Computed values

According to HISS, C2 Ta1 V1 [P4/mmm] has a cell volume per atom of 10 Å^3/atom.
At the hybrid DFT (HSE06) level, Sc3CoIn2 [P4/mmm] (+2.4% biaxial strain in the (110) plane) shows a mean density of states in a window of roughly ±0.2 eV centred on E_F of 0.266 states/eV per atom, a highest spin moment of any atom of 1.831 Bohr magnetons and a ⟨σ_∥⟩ (tension positive) of 3.472 GPa.
At the DFT (r2SCAN) level, Cr4 Ru1 [I4/m] (remark: without LO-TO splitting) shows an ω_max(Γ) of 314 cm⁻¹.
According to PBEsol+SOC, Cs2 F6 Li1 Mo1 [Fm-3m] has a theoretical E_gap of 1.8 eV.
According to DFT (r2SCAN), As1 La2 Ni2 Sb1 [Amm2] has a cell volume per atom of 22 Å^3/atom.
According to DFT-LDA, S2 Se1 Te2 Zn5 [Cm] has a conduction-band effective mass of 0.10 mₑ.
According to r2SCAN+D3(BJ), Cl1 Ga1 Se1 [P2₁/m] has a lowest zone-center optical phonon frequency (negative if imaginary) of 59.48 cm⁻¹.
At the DFT (PBEsol) level, As4 Ge1 Mg2 Si1 [I-4] shows a c13 of 49.94 GPa, a c33 of 66.86 GPa, a c44 of 38.46 GPa, a Poisson's ratio (Voigt–Reuss–Hill average) of 0.310, a polycrystalline longitudinal elastic wave velocity v_l of 4.909 km/s and a polycrystalline shear wave velocity of 2.577 km/s.
At the hybrid DFT (HSE06) level, Ge1 Pb3 Ti4 Y4 [I4mm] shows a theoretical E_gap of 0.0 eV.
According to r2SCAN+rVV10, NaBaAgVSe4 [I-4] has a cell volume per atom of 27 Å^3/atom.
At the GW (G0W0 from r2SCAN) level, Be2 O1 Te1 [Cmmm] shows a median of the optical transition energies of 7.276 eV.
At the RPA@r2SCAN level, Cl2 H1 Tl1 [R-3m] shows a ΔH_f of -0.8 eV atom⁻¹.
At the DFT (r2SCAN) level, Ba1 Ga1 In1 S4 [P4/nbm] (with the lattice vectors of SrGaInS₄) shows a static ε_r of 9.
At the PET-OMat-S (machine-learned potential) level, Hg3 Mg2 S1 Te4 [R3m] shows a Hill-averaged shear modulus G_H of 9.75 GPa, a Hill Young's modulus E_H of 26.79 GPa, a c11 of 54.51 GPa, a c12 of 26.88 GPa, a c13 of 23.52 GPa and a c33 of 60.08 GPa.
According to WC, Co1 La1 Zn1 [P-6m2] (with the lattice vectors of LaIrZn) has a mean density of states in a window of roughly ±0.2 eV centred on E_F of 0.899 states/eV per atom, an average electron speed at the Fermi level of 2.732 10⁵ m/s and a highest spin moment of any atom of 0.000 Bohr magnetons.
According to r2SCAN+D3(BJ), H1 In1 Rb1 Sb1 [P3m1] (remark: doubtful) has a direction-averaged optical dielectric constant of 7.830 and a zero-frequency electronic refractive index (directional average) of 2.798.
According to PBEsol+DMFT, WRhO4 [Cmmm] (on the lattice of WCrO4) has a theoretical E_gap of 0.0 eV.
At the DFT (r2SCAN) level, Cu1 S1 [P6₃mc] shows an a of 3.635 Å, a c lattice constant of 24.11 Å, a theoretical density of 4.603 g/cc and an average nearest-neighbor distance of 2.234 Å. Experiment gives Cu1 S1 (P63/mmc) a density of 4.6 g/cm³ (288 to 298 K).
According to DFT (r2SCAN), S3 Te1 Zn4 [Cm] has an a of 14.61 Å, a unit-cell parameter b of 3.944 Å, a c lattice constant of 6.804 Å, a theoretical density of 4.644 g/cc, an average nearest-neighbor distance of 2.376 Å and an interaxial angle β in the conventional cell of 117.7 deg.
According to PET-OMAD-S (machine-learned potential), Cd1 Sb2 [Pna2₁] has a compression modulus of 36 GPa.
At the HSE12s+SOC level, Al1 Cu1 Ni1 Zr1 [P-3m1] shows a theoretical E_gap of 0.0 eV.
At the DFT (PBEsol) level, Heusler Co₂MnSb [Fm-3m] (under 6 GPa pressure) shows a theoretical E_gap of 0.0 eV.
At the HSE06+BSE level, Ac1 Cs1 Se1 Te1 [R3m] shows a binding energy E_bind of the lowest momentum-direct exciton of 0.392 eV and an energy of the lowest optically active exciton of 2.622 eV.
According to PET-OMat-S (machine-learned potential), chalcopyrite CuAlTe₂ has a lattice thermal conductivity (κ_xx + κ_yy + κ_zz)/3 at 300 K of 6.773 W/(m K), a lattice contribution to the thermal conductivity normal to the c axis at 300 K of 6.809 W/(m K), a κ_L,c(300 K) of 6.702 W/(m K) and a mean κ_lat of the monoisotopic crystal at T = 300 K of 6.887 W/(m K). Measurements on it find a thermal conductivity of 0.032 W/(cm K) (chalcopyrite) and a thermal conductivity of 5.6 W/(m K) (300 K, less the electrons' part).